Computed values

Q: What does BEEF-vdW give for Fe3Si (Fm-3m)?
A: The formation energy per atom is -0.28 eV atom⁻¹.
In experiments on it, the formation enthalpy is -93.8 kJ/mol (298 K).

Task: estimate the RPBE result for L21 Ni$_{2}$SnV.
Answer: formation energy per atom -0.10 eV atom⁻¹

Q: What does r2SCAN give for vacancy-ordered double perovskite Cs2TeBr6 (Fm-3m)?
A: The formation energy per atom is -1.24 eV atom⁻¹.

Task: estimate the rVV10 result for Dy$_{4}$GaS$_{9}$Sb (Aea2).
Answer: formation energy per atom -1.63 eV atom⁻¹

Task: estimate the vdW-DF2 result for orthorhombic CdCu$_{2}$GeS$_{4}$.
Answer: formation energy per atom -0.47 eV atom⁻¹

Task: estimate the rev-vdW-DF2 result for CsCl-type AgY.
Answer: formation energy per atom -0.38 eV atom⁻¹
Experimentally, it has a formation enthalpy of -53.6 kJ/mol.

Q: What does vdW-DF3-opt2 give for CrB-type SiY?
A: The formation energy per atom is -0.89 eV atom⁻¹.
In experiments on it, the formation enthalpy is -135 kJ/mol (298 K).

Task: estimate the AM05 result for filled skutterudite Fe$_{4}$P$_{12}$Pr.
Answer: formation energy per atom -0.73 eV atom⁻¹

Q: What does RPBE give for tetragonal F$_{2}$HK?
A: The formation energy per atom is -2.19 eV atom⁻¹.
Experimentally, it has a formation enthalpy of -221.72 kcal/mol (α, 298 K).

Q: What does B3LYP give for calcite CCaO$_{3}$?
A: The formation energy per atom is -2.44 eV atom⁻¹.
Measurements on CCaO3 (R-3c) find a formation enthalpy of -2.5018 eV/atom (calcite, 298 K).

Q: What does revPBE give for Ni3Sn4 (C2/m)?
A: The formation energy per atom is -0.19 eV atom⁻¹.
Experimentally, it has a formation enthalpy of -168 kJ/mol (solution calorimetry in liquid tin).

Task: estimate the r2SCAN0 result for Th3Si2 (P4/mbm).
Answer: formation energy per atom -0.80 eV atom⁻¹
Measurements on it find a formation enthalpy of -0.5796 eV/atom (298 K).

Q: What does r2SCAN+rVV10 give for AgGeYb (P$\bar{6}$2m)?
A: The formation energy per atom is -0.59 eV atom⁻¹.

Task: estimate the r2SCAN+rVV10 result for Cu$_{2}$O$_{2}$Pb (C2/c).
Answer: formation energy per atom -0.81 eV atom⁻¹

Task: estimate the BEEF-vdW, with its ensemble's spread result for Cu3Au-type CrPt$_{3}$.
Answer: formation energy per atom -0.24 eV atom⁻¹

Q: What does rev-vdW-DF2 give for orthorhombic HfO$_{3}$Pb (Pbam)?
A: The formation energy per atom is -2.69 eV atom⁻¹.

Q: What does optB88-vdW give for CdFe$_{2}$O$_{4}$ spinel ferrite?
A: The formation energy per atom is -1.35 eV atom⁻¹.
When it is measured, the formation enthalpy is -1065 kJ/mol (298 K).

Q: What does LAK give for Fe2P-type GePt$_{2}$?
A: The formation energy per atom is -0.34 eV atom⁻¹.

Q: What does revTPSS give for monoclinic GaTe?
A: The formation energy per atom is -0.33 eV atom⁻¹.
Experiment gives it a formation enthalpy of -78.8 kJ/mol (298 K, calorimetry).

Q: What does revPBE give for alunite (Al$_{3}$H$_{6}$KO$_{14}$S$_{2}$)?
A: The formation energy per atom is -1.67 eV atom⁻¹.
When Al3H6KO14S2 (R-3m) is measured, the formation enthalpy is -5170 kJ/mol, or -2.0608 eV/atom (alunite, 298 K).

Q: What does vdW-DF-cx give for BiTaO4 (Pnna)?
A: The formation energy per atom is -2.31 eV atom⁻¹.

Q: What does vdW-DF3-opt2 give for ordered In$_{0.5}$Al$_{0.5}$P (I$\bar{4}$2d)?
A: The formation energy per atom is -0.43 eV atom⁻¹.

Task: estimate the vdW-DF2 result for Y5Pb3 (P63/mcm).
Answer: formation energy per atom -0.48 eV atom⁻¹
In the lab, it shows a formation enthalpy of -518.4 kJ/mol (high-temperature direct synthesis calorimetry).

Q: What does PBE0 give for B2 ClTl?
A: The formation energy per atom is -1.05 eV atom⁻¹.
When it is measured, the formation enthalpy is -204 kJ/mol (CsCl type).

Q: What does revTPSS give for Cl$_{4}$Se (C2/c) (remark: it relaxed far from the starting structure)?
A: The formation energy per atom is -0.36 eV atom⁻¹.
Measurements on it find a formation enthalpy of -46.1 kcal/mol (298 K).

Q: What does HSE06+D3 give for K2PdSe10 (Pbam)?
A: The formation energy per atom is -0.45 eV atom⁻¹.

Q: What does HSE06 give for orthorhombic GaLaO$_{3}$ (Pnma)?
A: The formation energy per atom is -2.80 eV atom⁻¹.

Task: estimate the HSE06, corrected for spin-orbit coupling result for β-Bi$_{2}$Mo$_{2}$O$_{9}$.
Answer: formation energy per atom -1.59 eV atom⁻¹

Task: estimate the revPBE+D3 result for CuAu-I-type MnPt.
Answer: formation energy per atom -0.46 eV atom⁻¹

Task: estimate the PBEsol result for orthorhombic perovskite O$_{3}$PbSr.
Answer: formation energy per atom -1.80 eV atom⁻¹
As measured, it has a formation enthalpy of -949.4 kJ/mol (powder, 298.15 K, isoperibol solution calorimetry in 6M HCl).

Task: estimate the revTPSS result for Au$_{2}$Er (I4/mmm).
Answer: formation energy per atom -0.85 eV atom⁻¹

Q: What does revPBE give for tetragonal CsAuI3 perovskite (I4/mmm)?
A: The formation energy per atom is -0.73 eV atom⁻¹.